Simulation summary

| crystal | symmetry | case | experiment | theory | remark | result |
|---|---|---|---|---|---|---|
| Ni3MgF8 | R-3m | - | - | vdW-DF | - | net magnetic moment 0.50 μB per atom |
| (100) Ag5Pd surface | Cmmm | 4.0 Å film | - | r²SCAN+SOC | - | work function 4.49 eV |
| EuRbAsS3 | P2_1/c | Ba_Rb, 1 in 4 | undoped EuRbAsS3 (P21/c): band gap = 2.0 eV | PBEsol | - | calculated widest gap near the Fermi level 0.523 eV; calculated gap between filled and empty levels 0.000 eV |
| (100) IrHf2Si2 surface | P4/mbm | 9.3 Å film | - | LDA | doubtful | density of states within about 0.2 eV of the Fermi level 0.379 states/eV per atom |